We ran PBE on W2MoN3 (space group P3m1) (-1% biaxial strain in the (0001) plane) and found that its lattice constant a is 2.901 Å, its lattice constant c is 19.31 Å, its density is 11.93 g/cm³, its mean distance to the nearest neighbour is 2.002 Å, its shortest distance from Mo to its first shell of neighbours is 1.986 Å and its longest distance from Mo to its first shell of neighbours is 2.057 Å.
We ran r2SCAN+D3(BJ) on CaF2 (space group Fm-3m) (remark: doubtful; without LO-TO splitting) and found that its top optical phonon is 338 cm-1. As measured, it has a highest zone-centre phonon of 323 cm⁻¹ (fluorite, single crystal, 300 K, Raman spectroscopy).
When orthorhombic HfNbTi2O8 (space group Cmm2, no. 35) is calculated with r2SCAN (remark: doubtful), the density of states within about 0.4 eV of the Fermi level is 0.293 states/eV per atom and the spin polarisation near the Fermi level is 71.54 %.
We ran PBEsol on zincblende CdSe and found that its density is 5.626 g/cm³, its mean distance to the nearest neighbour is 2.637 Å, its lattice constant a is 6.091 Å and its mean distance from the Cd site to its 4 nearest neighbours is 2.637 Å. Experimentally, it has a density of 5.655 g/cm³ (zincblende, 300 K) and a = 6.05 Å (cubic, 300 K).
We ran PBE on Ba4GaTaO8 (space group C2/m) (+1.2% uniaxial strain along [100]) and found that its lattice constant a is 14.23 Å, its lattice constant b is 4.081 Å, its lattice constant c is 8.288 Å, its density is 6.713 g/cm³, its mean distance to the nearest neighbour is 2.236 Å and its shortest distance from Ba to its first shell of neighbours is 2.762 Å.
We ran EAM (force field) on Pd3AuCu4 (space group Pmm2) (-3% uniaxial strain along [001]) and found that its volume is 13.6 Å³/atom.
We ran PBEsol on trigonal Sn2GeSeTe2 (space group P-3m1, no. 164) (+0.8% biaxial strain in the (0001) plane) and found that its mean in-plane stress, positive in tension is 0.369 GPa.
We ran GFN1-xTB (tight binding) on a two-dimensional crystal of ordered WSe1.5S0.5 (-2% biaxial strain in its plane) (remark: without LO-TO splitting) and found that its top optical phonon is 414 cm-1.
When monoclinic Zn3CdS2SeTe (space group Cm, no. 8) (+0.5% biaxial strain in the (001) plane) is calculated with r2SCAN, the longest distance from Te to its first shell of neighbours is 2.732 Å and the strain normal to the (001) plane is -0.436 %.
When tetragonal RuCuAl2 (space group P4/mmm, no. 123) is calculated with PET-OMat-S (machine-learned potential), the bulk modulus is 154 GPa.
When orthorhombic W2TiVS8 (space group Pmm2, no. 25) is calculated with vdW-DF-cx, the volume is 17.7 Å³/atom.
When Ba2TiSnO6 (space group P4/mmm) (-2% biaxial strain in the (110) plane) is calculated with r2SCAN, the energy relative to the unstrained cell is 12.48 meV/atom and the mean in-plane stress, positive in tension is -7.389 GPa.
We ran optB88-vdW on orthorhombic Ta2O5 (space group Pmm2, no. 25) (+3% uniaxial strain along [010], other dimensions held) and found that its mean electron mass is 0.57 m_e.
When rhombohedral HfTaCSi (space group R3m, no. 160) (+1.2% biaxial strain in the (0001) plane) is calculated with PBE, the volume is 15.0 Å³/atom.
We ran PBE on CsMoF3 (space group Pm-3m) (on the lattice of CsMnF3) (remark: doubtful) and found that its density of states within about 0.4 eV of the Fermi level is 0.771 states/eV per atom.
We ran PET-MAD-S 1.6 (machine-learned potential) on orthorhombic BeCd2 (space group Amm2, no. 38) and found that its shear modulus (Hill average) is 25.72 GPa and its Young's modulus (Hill average) is 66.90 GPa.
We ran PET-MAD-S 1.6 (machine-learned potential) on rhombohedral CdHgSeTe (space group R3m, no. 160) (+1% biaxial strain in the (0001) plane) and found that its volume is 32.6 Å³/atom.
When TaTiN2 (space group Imm2) (Imm2 order with 75% unlike pairs) is calculated with PBE, the volume is 10.4 Å³/atom.
We ran WC on trigonal La2YAl3O9 (space group P-3m1, no. 164) and found that its calculated smallest direct gap is 3.418 eV.
We ran SevenNet-l3i5 (machine-learned potential) on monoclinic SnGe4Si (space group C2, no. 5) and found that its volume is 22.8 Å³/atom.
We ran PBE on AgAlTe2 (space group I-42d) (+1.5% biaxial strain in the (001) plane) and found that its volume is 31.7 Å³/atom. In the lab, unstrained AgAlTe2 (I-42d) shows a volume of 29.31 Å³/atom (diffraction).
We ran GFN1-xTB (tight binding) on orthorhombic AlB7N8 (space group Fmm2, no. 42) (remark: doubtful: it relaxed to a cell whose proportions differ from the given one's by over 8%) and found that its mean electron mass is 1.27 m_e.
We ran rSCAN on B2 NiAl (space group Pm-3m, no. 221) (+1.5% biaxial strain in the (111) plane) and found that its density of states within about 0.2 eV of the Fermi level is 0.404 states/eV per atom, its mean Fermi velocity is 7.235 10⁵ m/s, its energy relative to the unstrained cell is 6.474 meV/atom and its mean in-plane stress, positive in tension is 5.717 GPa.
When monoclinic AlNbO4 (space group P21/c, no. 14) (at 6 GPa) is calculated with PW91, the calculated smallest direct gap is 2.198 eV.
When trigonal Cd3BeSe3Te (space group P3m1, no. 156) is calculated with PET-OMAD-S (machine-learned potential), the energy of formation is -0.51 eV/atom.
We ran PBEsol on WC (space group Fm-3m) (-1% biaxial strain in the (110) plane) (remark: without LO-TO splitting) and found that its top optical phonon is 466 cm-1.
When orthorhombic perovskite RbNbO3 (-4.5% biaxial strain in the (001) plane) is calculated with PBE, the energy relative to the unstrained cell is 49.41 meV/atom and the mean in-plane stress, positive in tension is -12.44 GPa.
We ran RPBE on tetragonal LiCa2LaTi4O12 (space group I4/mmm, no. 139) (at 4 GPa) and found that its calculated band gap is 2.13 eV.
When rhombohedral ordered Mg0.5Zn0.5Te (space group R3m, no. 160) is calculated with PBEsol, the density is 4.698 g/cm³, the mean distance to the nearest neighbour is 2.666 Å, the lattice constant a is 4.399 Å, the lattice constant c is 21.82 Å and the mean distance from the Mg site to its 4 nearest neighbours is 2.754 Å.
When tetragonal H2O (space group P42nm, no. 102) is calculated with rSCAN, the mean electron mass is 0.44 m_e.
When Heusler ScPd2In is calculated with r2SCAN, the density of states within about 0.2 eV of the Fermi level is 0.477 states/eV per atom and the mean Fermi velocity is 6.829 10⁵ m/s.
When orthorhombic ScTaO4 (space group Cmmm, no. 65) is calculated with GW (G0W0@LDA), the calculated band gap is 4.31 eV.